Simulation summary

| crystal | symmetry | case | method | remark | result | observed |
|---|---|---|---|---|---|---|
| Tl<sub>3</sub>TeCl | #12 | - | r²SCAN+rVV10 | - | calculated smallest direct gap 1.010 eV | - |
| ZrSSe | #156 | at a pressure of 4.5 GPa | HSE06+D3(BJ) | - | calculated smallest direct gap 1.780 eV | - |
| SnCd<sub>2</sub>SiAs<sub>4</sub> | #82 | - | HISS | - | calculated smallest direct gap 1.292 eV; hole mass (harmonic mean over directions) 0.187 m_e | - |
| 2H delafossite AlCuO<sub>2</sub> | - | biaxially strained by +1.6% in the (10-10) plane, cell otherwise fixed | HSE | - | calculated smallest direct gap 3.967 eV; energy relative to the unstrained cell 8.099 meV/atom; mean in-plane stress, positive in tension 7.817 GPa | - |
| SnBaTe<sub>2</sub> | #166 | - | evGW0@r²SCAN | - | calculated smallest direct gap 1.864 eV | - |
| HfS3 | P21/m | - | DD-PBE0 | - | calculated smallest direct gap 1.949 eV | HfS3 (monoclinic ZrSe3-type, P21/m): smallest direct gap = 2.3 eV (nanostructure, UV-vis-NIR absorption) |
| Rb<sub>4</sub>Sr<sub>4</sub>AsPBi<sub>2</sub> | #107 | in the Cs<sub>4</sub>Sr<sub>4</sub>AsPBi<sub>2</sub> lattice | evGW0@r²SCAN | - | calculated smallest direct gap 1.575 eV | - |
| Zn<sub>3</sub>Mg<sub>2</sub>Te<sub>5</sub> | #160 | - | r²SCAN+D3(BJ) | - | calculated smallest direct gap 1.922 eV | - |
| AlCdCuS<sub>3</sub> | #8 | biaxially strained by +2% in the (001) plane, cell otherwise fixed | GGA-PBEsol | - | calculated smallest direct gap 0.570 eV | - |
| ε-In<sub>2</sub>S<sub>3</sub> | - | [0001]–[1-100] shear strain: +4.5% | GW (G₀W₀@LDA) | - | calculated smallest direct gap 1.396 eV | unstrained In2S3 (β, I41/amd): smallest direct gap = 2.0 eV (300 K, optical) |
| Zn3CdIn2P2N8 | P1 | - | PBEsol+D3(BJ) | - | calculated smallest direct gap 1.078 eV | - |
| Nb<sub>2</sub>Pb<sub>2</sub>O<sub>7</sub> | #12 | - | optPBE-vdW | doubtful: it relaxed to a cell whose proportions differ from the given one's by over 8% | calculated smallest direct gap 3.301 eV | - |